Calculated properties

Calculations on NbTiGe2Si2 in F222 with DFT (PBE) yield a density of states within about 0.2 eV of the Fermi level of 0.295 states/eV per atom, a shear modulus (Hill average) of 106.0 GPa and a Young's modulus (Hill average) of 254.3 GPa. With DFT (PBEsol), we obtain for Bi2InGaO6 in P-6m2 (at 6 GPa) a hole mass (harmonic mean over directions) of 1.293 m_e. Calculations on ZrPCl in P-4m2 (at 2 GPa) with DFT-LDA yield a volume of 19.9 Å³ per atom. With DFT (PBE), we obtain for MgTe in F-43m a volume of 34.4 Å³ per atom. Experimentally, MgTe (P63mc) has a volume of 32.42 Å³/atom (diffraction). With MS2, we obtain for TiWO4 in I-4m2 a calculated band gap of 0.00 eV. With DFT (PBE), we obtain for brookite TiO2 in Pbca (-1% uniaxial strain along [001]) a hole mass (harmonic mean over directions) of 1.529 m_e, an energy relative to the unstrained cell of 0.717 meV/atom and a uniaxial stress, positive in tension of -2.005 GPa. When unstrained TiO2 (anatase, I41/amd) is measured, the hole mass is 0.8 m_e (298 K). Calculations on La2Ru6SiGe3 in P-6m2 (-2.4% biaxial strain in the (0001) plane) with DFT (PBE) yield a density of states within about 0.4 eV of the Fermi level of 0.900 states/eV per atom and a mean in-plane stress, positive in tension of -6.069 GPa. Calculations on Sc3BTl in Pm-3m with PET-OMAD-S (machine-learned potential) yield a longitudinal speed of sound in a polycrystal of 4.878 km/s, a transverse speed of sound in a polycrystal of 2.891 km/s and an elastic Debye temperature of 352.3 K. With DFT (PBE), we obtain for PdTeSe in C2/m a shortest distance from Pd to its first shell of neighbours of 2.569 Å and a longest distance from Pd to its first shell of neighbours of 2.705 Å. Calculations on Cs in Im-3m (+3% biaxial strain in the (111) plane) with DFT (PBE) yield a volume of 120.5 Å³ per atom. Experiment gives unstrained Cs (Im-3m) a volume of 110.45 Å³/atom (5 K, diffraction). Calculations on SnO2 in C222_1 with PET-OMat-S (machine-learned potential) yield a volume of 23.2 Å³ per atom. In experiments on SnO2 (P42/mnm), the volume is 11.92 Å³/atom (diffraction). Calculations on CsHClF in Ima2 (-1% biaxial strain in the (010) plane) with DFT (PBEsol) yield a static dielectric constant of 6.4. With rev-vdW-DF2, we obtain for Sn2Ti2SSe7 in P3m1 (+2.4% uniaxial strain along [11-20]) a lattice constant a of 3.699 Å, a density of 5.289 g/cm³, a shortest distance from Sn to its first shell of neighbours of 2.694 Å, a longest distance from Sn to its first shell of neighbours of 2.715 Å and a mean transverse strain of -0.671 %. With DFT (PBEsol), we obtain for PdNiGe in P6_3/mmc a volume of 13.2 Å³ per atom. With DFT (PBE), we obtain for TiGe in P4/nmm a density of states at the Fermi level of 0.620 states/eV per atom and a mean Fermi velocity of 4.459 10⁵ m/s. With DFT (PBE), we obtain for BiRu2AlO6 in R3 a volume of 11.6 Å³ per atom.